First-principles data

PET-OMat-S (machine-learned potential) run on HfWCu4 in F-43m finished: V/N = 13.9 Å^3/atom
r²SCAN run on Ir6Zn3ZrAl2 in Immm finished: V/N = 14.2 Å^3/atom
optPBE-vdW run on Ca3SiO in Imma finished: V/N = 21.1 Å^3/atom; vs measured: Ca3SiO (Pnma): volume = 20.98 Å³/atom (diffraction)
r²SCAN run on Cs2ZrCl6 in P-3m1 finished: V/N = 31.4 Å^3/atom; vs measured: Cs2ZrCl6 (Fm-3m): volume = 31.31 Å³/atom (diffraction)
vdW-DF-cx run on Na4AuBr3 in Cmmm finished: V/N = 27.0 Å^3/atom
MACE-MPA-0 (machine-learned potential) run on D022 TaAl3 in I4/mmm, biaxial ε_∥ = +2%, (001) plane finished: V/N = 15.8 Å^3/atom; vs measured: unstrained TaAl3 (I4/mmm): volume = 15.75 Å³/atom (293 K, diffraction)
vdW-DF3-opt1 run on CsLiCu2Br4 in I222, +1% uniaxial deformation along [100] finished: V/N = 29.8 Å^3/atom
r²SCAN run on Sr2Ni2Ru2Si3Ge in C2, +0.75% biaxial strain in the (001) plane finished: V/N = 17.9 Å^3/atom
HSEsol run on Pd4ZnCuAl2 in Cmmm finished: V/N = 13.5 Å^3/atom
HSE06 run on Ir2CuZn in P4mm finished: V/N = 13.6 Å^3/atom
WC run on Sr2MgSbAs in Cmc21 finished: V/N = 31.0 Å^3/atom
r²SCAN run on MgHg3S2Te2 in Pm finished: V/N = 29.9 Å^3/atom
r²SCAN run on Mg3HfZr5N3 in Cm finished: V/N = 17.9 Å^3/atom
r²SCAN run on CdAl2O4 in Pnma finished: V/N = 9.4 Å^3/atom
r²SCAN run on LaPd4Zn in F-43m finished: V/N = 18.2 Å^3/atom
r²SCAN run on GaAl3P3As in Pm finished: V/N = 21.1 Å^3/atom
PBEsol run on TiGeN2O in Cc finished: V/N = 15.4 Å^3/atom
PBEsol run on HfAuGa in F-43m, biaxial ε_∥ = +1%, (001) plane finished: V/N = 20.0 Å^3/atom
LDA run on Cu3AsSe4 in P-43m, P = 0.5 GPa finished: V/N = 21.1 Å^3/atom
PET-OMAD-S (machine-learned potential) run on antifluorite K2O in Fm-3m finished: V/N = 21.2 Å^3/atom; vs measured: volume = 22.22 Å³/atom (diffraction)
r²SCAN run on Cd3Hg2Zn3S8 in P3m1, P = 3 GPa finished: V/N = 22.3 Å^3/atom
rev-vdW-DF2 run on Sr2Ru2NiIrAs4 in C222, biaxial ε_∥ = -3.6%, (010) plane finished: V/N = 19.4 Å^3/atom
r²SCAN run on WPt3 in P4/mmm finished: V/N = 15.3 Å^3/atom
PBEsol run on In2Al2N3Sb in Cm finished: V/N = 16.8 Å^3/atom